First-principles data

WC run on SiC [P3m1] finished: calculated band gap = 1.65 eV [observed: SiC (8-layer polytype, P63mc): band gap 2.8 eV (optical)]
DFT-LDA run on trigonal Pb2KCsAs2 [P3m1, #156] finished: hole mass (harmonic mean over directions) = 0.385 m_e
DFT (PBEsol) run on Mn2C [Pnnm], +1.6% uniaxial strain along [010], other dimensions held finished: mean distance to the nearest neighbour = 1.918 Å, shortest distance from C to its first shell of neighbours = 1.918 Å, longest distance from C to its first shell of neighbours = 1.946 Å
DFT (PBEsol) run on trigonal NbMoHf [P3m1, #156] finished: density of states within about 0.2 eV of the Fermi level = 1.035 states/eV per atom, mean Fermi velocity = 3.882 10⁵ m/s, shear modulus (Hill average) = 42.14 GPa, Young's modulus (Hill average) = 117.0 GPa, energy relative to the P4/nmm structure = 35.06 meV/atom, Poisson's ratio (Hill average) = 0.388
r2SCAN+rVV10 run on monoclinic WSTe [P2/m, #10], same cell size and shape as TiSTe finished: calculated band gap = 0.00 eV
optPBE-vdW run on tetragonal Al2Mn [P4/mmm, #123] finished: bulk modulus = 98 GPa
DFT-LDA run on orthorhombic AlZr3N [Cmcm, #63] finished: volume = 16.7 Å³ per atom
HSE06@PBE run on trigonal Sn4HfSe10 [P-3m1, #164], (0001) in-plane biaxial strain of +1% finished: calculated band gap = 1.18 eV
DFT (PBEsol) run on monoclinic BiSr2SbO4BrCl [Pm, #6], at 2 GPa finished: calculated band gap = 3.32 eV
DFT (r2SCAN) run on La2BiAs [P4/mmm], at 0.5 GPa finished: volume = 33.1 Å³ per atom
DFT (r2SCAN) run on orthorhombic RhCr [Pmma, #51], sheared by +5.4% between the [010] and [001] axes finished: calculated band gap = 0.00 eV
HSE06+D3(BJ) run on orthorhombic calcium disulfide [Pna21, #33] finished: calculated smallest direct gap = 3.234 eV
GW (G₀W₀@HSE06) run on monoclinic HgRb2Se2 [C2/m, #12] finished: calculated band gap = 3.40 eV
DFT (PBEsol) run on rhombohedral VNiF6 [R-3, #148] (remark: not the ground state) finished: density of states within about 0.2 eV of the Fermi level = 0.951 states/eV per atom, spin polarisation near the Fermi level = 75.80 %, largest spin moment on one atom = 1.644 μB
r2SCAN-L run on trigonal Pt2HfSe5Te [P3m1, #156] finished: density of states within about 0.2 eV of the Fermi level = 0.111 states/eV per atom
DFT (PBEsol) run on cubic Ni2Nb [Fd-3m, #227], (001) in-plane biaxial strain of +1.6% finished: volume = 12.7 Å³ per atom
MACE-MPA-0 (machine-learned potential) run on tetragonal RuSrBa2Se6 [I4/m, #87] finished: shear modulus (Hill average) = 11.63 GPa, Young's modulus (Hill average) = 32.27 GPa, elastic constant C11 = 60.71 GPa, elastic constant C12 = 56.55 GPa, elastic constant C13 = 24.85 GPa, elastic constant C33 = 94.37 GPa
r2SCAN+rVV10 run on tetragonal CoNb4Zr [P4/mmm, #123] finished: calculated band gap = 0.00 eV
SevenNet-0 (machine-learned potential) run on orthorhombic ZnCr3 [Cmmm, #65] finished: lowest optical phonon at the zone centre (negative if imaginary) = 53.90 cm⁻¹
r2SCAN+SOC run on tetragonal Ga2Au2Sr [P4/nmm, #129], at 1 GPa finished: density of states within about 0.2 eV of the Fermi level = 0.406 states/eV per atom
hybrid DFT (HSE06) run on CuCNS [P63mc], -4.5% uniaxial strain along [11-20] finished: mean transverse strain = 1.351 %
SCAN run on tetragonal Ga2ReTi2 [P4/mbm, #127] (remark: doubtful: it includes the strain energy of another functional's geometry) finished: energy of formation = -0.50 eV per atom
PET-OMat-S (machine-learned potential) run on tetragonal Ga2NiMgCa [P4/mmm, #123] (remark: without LO-TO splitting) finished: top optical phonon = 395 cm⁻¹
DFT (PBEsol) run on orthorhombic ZnHg2MgSe4 [Aem2, #39] finished: mean electron mass = 0.04 electron masses